Computed values

With DFT-HSE06, we obtain for rhombohedral GaBPAs (R3m) (-1.2% isotropic strain within the (0001) plane) a computed smallest direct gap of 2.191 eV, an energy relative to the unstrained cell of 3.919 meV/atom and a mean in-plane stress, positive in tension of -3.083 GPa.

Calculations on orthorhombic CSe₂ (Cmce) (P = 1 GPa) with HSE06+D3 yield a computed smallest direct gap of 2.814 eV and an enthalpy relative to the R-3c structure of -10.49 meV/atom.

With r2SCAN+D3(BJ), we obtain for orthorhombic CH₃Cl (Cmc2₁) a computed smallest direct gap of 6.180 eV.

Calculations on orthorhombic Se (C222₁) (+1% [100] uniaxial strain) with GW (G0W0@PBE) yield a computed smallest direct gap of 1.973 eV. When unstrained Se (P3221) is measured, the smallest direct gap is 1.95 eV (at an unstated temperature).

With rev-vdW-DF2, we obtain for rhombohedral BaB₂O₄ (R3c) (+1% [0001] uniaxial strain) a computed smallest direct gap of 4.925 eV.

Calculations on orthorhombic HfSe₂ (Pnma) with DFT (LDA) yield a computed smallest direct gap of 0.186 eV. In experiments on HfSe2 (1T, P-3m1), the smallest direct gap is 2.02 eV (reflectivity).

Calculations on monoclinic AsNS₂F₆ (C2/m) (P = 8 GPa) with N12-SX yield a computed smallest direct gap of 2.689 eV.

Calculations on trigonal ZnBeSeTe (P3m1) with DD-r2SCANH yield a computed smallest direct gap of 2.337 eV.

Calculations on rhombohedral Al₃NO₇ (R3m) with rSCAN yield a computed smallest direct gap of 2.974 eV.

Calculations on monoclinic TlCu₃Se₂ (C2/m) (-1.5% isotropic strain within the (001) plane) with r2SCAN50 (remark: doubtful) yield a computed smallest direct gap of 3.520 eV.

With vdW-DF-C09, we obtain for monoclinic C₂Br₄ (P2₁/c) (P = 2 GPa) a computed smallest direct gap of 3.286 eV.

Calculations on Na2CO3 (P21/m) with DFT-HSE06 yield a computed smallest direct gap of 6.115 eV.